{"formula": "β-cristobalite SiO2", "sg": "I-42d", "xc": "GGA-PBEsol", "GH [GPa]": 29.11, "E_VRH [GPa]": 61.52, "stiffness matrix element C11 [GPa]": 82.97, "stiffness matrix element C12 [GPa]": -39.29, "stiffness matrix element C13 [GPa]": 14.13, "observed": "SiO2 (amorphous, fused silica): Young's modulus = 72 GPa (298 K); SiO2 (amorphous, glass): shear modulus = 31 GPa"}
{"formula": "B2 AlPt", "xc": "revPBE", "density of states within about 0.2 eV of the Fermi energy [states/eV per atom]": 0.337}
{"formula": "fluorite-type LuH2", "xc": "PET-OMat-S (machine-learned potential)", "average volume per atom [Å³ per atom]": 10.5, "observed": "volume = 10.62 Å³/atom (diffraction)"}
{"formula": "ordered Ti0.5Hf0.5C", "sg": "#123", "xc": "r²SCAN", "K0 [GPa]": 247}